Simulation summary

1. Cu2HgSnS4 (space group I-42m): mBEEF average volume per atom 21.6 Å^3/atom
2. Ni7Ge (space group Fm-3m, cubic): r2SCAN+rVV10 average volume per atom 10.7 Å^3/atom
3. Ir6Ge2Si (space group P-6, hexagonal): GGA-PBEsol average volume per atom 14.4 Å^3/atom
4. LiH (space group R3m), -4.5% biaxial strain in the (0001) plane: HSE average volume per atom 7.3 Å^3/atom [experiment: unstrained LiH (Fm-3m): volume = 8.16 Å³/atom (diffraction)]
5. CoNiB2 (space group Amm2, orthorhombic), under an applied pressure of 4 GPa: optB88-vdW average volume per atom 7.9 Å^3/atom
6. MnIn (space group Pm-3m): OFR2 (remark: not the ground state) average volume per atom 17.8 Å^3/atom
7. Pt2Al3 (space group P-3m1, trigonal): HSE average volume per atom 15.9 Å^3/atom
8. L12 Ni3Co (space group Pm-3m): rVV10 average volume per atom 11.1 Å^3/atom
9. BaBi2O4 (space group C2/m, monoclinic): PET-OMAD-S+D3(BJ) (machine-learned potential) average volume per atom 17.5 Å^3/atom
10. Na2LiNbS4 (space group P-42m, tetragonal): GGA-PBEsol average volume per atom 35.5 Å^3/atom
11. Be2Sn2P3Bi (space group C2, monoclinic): PET-MAD-S 1.6 (machine-learned potential) average volume per atom 22.2 Å^3/atom
12. Cs6Te2SeS (space group P3): TM average volume per atom 45.9 Å^3/atom
13. Ca2Zn2AsS2Cl (space group Imm2): PET-MAD-S 1.6 (machine-learned potential) average volume per atom 22.5 Å^3/atom
14. In4NSb3 (space group Amm2, orthorhombic): GGA-PBEsol average volume per atom 28.8 Å^3/atom
15. MgScNO (space group P4/mmm, tetragonal), +2.4% strain applied along the [001] axis: WC average volume per atom 10.7 Å^3/atom
16. cubic BN, -2.4% strain applied along the [001] axis: r²SCAN average volume per atom 5.8 Å^3/atom [experiment: unstrained BN (F-43m): volume = 5.91 Å³/atom (diffraction)]
17. FePt2Cu (space group P4/mmm): SOGGA average volume per atom 13.2 Å^3/atom
18. L12 MnNi3, +2% strain applied along the [001] axis: TM average volume per atom 11.0 Å^3/atom [experiment: unstrained MnNi3 (Pm-3m): volume = 11.60 Å³/atom (diffraction)]
19. RbAlSbH (space group P3m1): GGA-PBEsol average volume per atom 26.1 Å^3/atom
20. TiAuZnSn (space group Pmmm, orthorhombic): HSE average volume per atom 17.5 Å^3/atom
21. CaAlSiN3 (space group P21, monoclinic): GGA-PBEsol average volume per atom 11.7 Å^3/atom
22. Zr3Ti3Sn2Si (space group P-62m): DFT-LDA average volume per atom 18.7 Å^3/atom
23. CsRbCu2BrCl3 (space group Cm): GGA-PBEsol average volume per atom 27.3 Å^3/atom
24. Hf3Zr2SSe9 (space group P3m1, trigonal): r2SCAN+rVV10 average volume per atom 25.1 Å^3/atom